Task: estimate the PBE result for AgAlCu [Imm2, #44] ([001] axis strained by +3%, remaining dimensions unchanged).
Answer: density of states N(E) averaged over approximately EF ± 0.2 eV 0.246 states/eV per atom, ⟨vF⟩ 10.89 10⁵ m/s, E(ε) − E(0) 4.905 meV atom⁻¹ and uniaxial normal stress (compression negative) 3.536 GPa

Task: estimate the PBEsol result for SnSi2O6 [C2] (-3% uniaxial strain along [100]).
Answer: lowest zone-centre optic mode frequency (negative when imaginary) 113.5 cm-1

Q: What does PBE give for In6CS [P-6m2]?
A: The volume per atom is 28.2 A^3/atom.

Q: What does PET-OMAD-S+D3(BJ) (machine-learned potential) give for trigonal Te [P3₁21, #152] (remark: doubtful)?
A: The volume per atom is 29.7 A^3/atom.
In the lab, it shows a volume of 33.77 Å³/atom (diffraction).

Task: estimate the LDA result for Nb4RuAlC2 [P-3m1] (+4.5% shear strain between [0001] and [11-20]).
Answer: density of states N(E) averaged over approximately EF ± 0.4 eV 0.477 states/eV per atom, E(ε) − E(0) 7.895 meV atom⁻¹ and τ_shear 4.036 GPa

Q: What does PBEsol give for Ba₂Cl₄I₂Ni [I4/mmm, #139]?
A: The volume per atom is 34.1 A^3/atom.

Q: What does PBE give for Si2CGe [P-4m2]?
A: The volume per atom is 15.3 A^3/atom.

Task: estimate the AM05 result for ordered CdSn₀.₅Ge₀.₅O₃ [R3, #146] (fixed Zn₂SnGeO₆ cell).
Answer: calculated bandgap 1.31 eV

Q: What does optB88-vdW give for MgPbS₂ [R3m, #160]?
A: The electron effective mass m* is 0.55 m0.

Q: What does PET-MAD-S 1.6 (machine-learned potential) give for In5BN6 [Cm]?
A: The formation enthalpy is -0.07 eV per atom.

Task: estimate the PBE+D3 result for Ca₃Cl₃P [Pm3̄m, #221] (shear strain of +3.6% between the [110] and [001] directions).
Answer: E(ε) − E(0) 2.162 meV atom⁻¹ and τ_shear 0.744 GPa

Q: What does PBE give for PdAu [R-3m] (+1.2% uniaxial strain along [1-100])?
A: The volume per atom is 16.8 A^3/atom.

Q: What does PBE give for a sheet of Hg₆O₇Si₂ (-2.4% uniaxial strain along the shortest lattice vector)?
A: The valence band maximum below the vacuum level is 5.58 eV.

Q: What does PBE+D3 give for a sheet of SSeSn (under an in-plane biaxial strain of +3%)?
A: The harmonic average of the effective mass of holes over crystal directions is 0.570 m0.

Task: estimate the SevenNet-l3i5 (machine-learned potential) result for GeSi₃Sn₂ [I4̄m2, #119] (at a pressure of 3 GPa) (remark: without LO-TO splitting).
Answer: maximum zone-center phonon frequency (no LO-TO splitting) 351 cm-1

Task: estimate the r²SCAN result for Al₂MnTe₄ [Fmm2, #42] ((001)-plane biaxial strain: -2.4%).
Answer: largest local spin magnetic moment μ_spin 4.277 μ_B

Q: What does LDA give for a sheet of ordered InSe₀.₅S₀.₅ (under an in-plane biaxial strain of +1.2%) (remark: doubtful)?
A: The valence band maximum below the vacuum level is 6.40 eV.

Q: What does MS2 give for IrRh₂Sn [I4/mmm, #139] (+1.2% strain applied along the [001] axis)?
A: The density of states N(E) averaged over approximately EF ± 0.2 eV is 1.089 states/eV per atom and the ⟨vF⟩ is 2.384 10⁵ m/s.

Q: What does r²SCAN give for CaH₂ [P4₂/mnm, #136]?
A: The crystallographic density Dx is 1.482 g/cm^3, the mean nearest-neighbor separation is 2.241 Å, the a is 5.081 Å, the lattice parameter c is 3.654 Å and the minimum nearest-neighbour distance for Ca is 2.241 Å.
Experiment gives CaH2 (orthorhombic, Pnma) a density of 1.9 g/cm³ (calculated from unit cell).

Task: estimate the PBEsol result for O₆Sr₂TaTi [Fm3̄m, #225].
Answer: volume per atom 12.5 A^3/atom

Task: estimate the rSCAN result for ordered Ge₁.₅Si₁.₅N₄ [R3̄m, #166].
Answer: calculated bandgap 2.97 eV

Task: estimate the PET-MAD-S 1.6 (machine-learned potential) result for CuPb₄S₄Se₄ [R3m, #160].
Answer: lowest zone-centre optic mode frequency (negative when imaginary) 24.47 cm-1

Task: estimate the rSCAN result for ordered W₀.₅Mo₀.₅SSe [P3̄m1, #164] (remark: doubtful: it includes the strain energy of another functional's geometry).
Answer: formation enthalpy -0.82 eV per atom

Q: What does LDA give for a sheet of HfVSSe3?
A: The density of states N(E) averaged over approximately EF ± 0.2 eV is 0.552 states/eV per atom, the spin polarization near the Fermi level is 75.63 % and the largest local spin magnetic moment μ_spin is 1.105 μ_B.

Q: What does SCAN give for HgSeSnTe [R3m, #160] (remark: doubtful)?
A: The ⟨vF⟩ is 8.512 10⁵ m/s.

Q: What does PBE give for a sheet of ordered Ta₀.₅Nb₀.₅MoSe₄?
A: The work function Φ is 5.44 eV.

Q: What does LDA give for Ga3AlP4 [P3m1]?
A: The harmonic average of the effective mass of holes over crystal directions is 0.289 m0.

Q: What does PBE+U give for CdCsF₆Fe [Imma, #74]?
A: The a is 7.761 Å, the lattice parameter b is 7.816 Å and the lattice parameter c is 10.83 Å.

Task: estimate the PBEsol result for a sheet of HfNbSe₄ (uniaxial strain of -0.5% in the sheet plane, transverse to the shortest primitive vector).
Answer: a 3.551 Å, lattice parameter b 6.143 Å, mean nearest-neighbor separation 2.606 Å, distance between the outermost atomic planes 3.275 Å, distance from niobium to the closest atom in its first coordination shell 2.598 Å and first-shell Nb bond distance (max.) 2.604 Å

Q: What does PBEsol give for AsMg₂O₅ [Pnnm, #58] (-1% strain applied along the [010] axis)?
A: The E(ε) − E(0) is 0.417 meV atom⁻¹ and the uniaxial normal stress (compression negative) is -0.739 GPa.

Task: estimate the PBEsol result for ordered W₀.₅Mo₀.₅O₂ [P2/c, #13] (fixed WTiO₄ cell).
Answer: density of states N(E) averaged over approximately EF ± 0.4 eV 0.386 states/eV per atom

Q: What does PBEsol give for Cu₃O₅Zn₂ [R3̄m, #166]?
A: The volume per atom is 9.4 A^3/atom.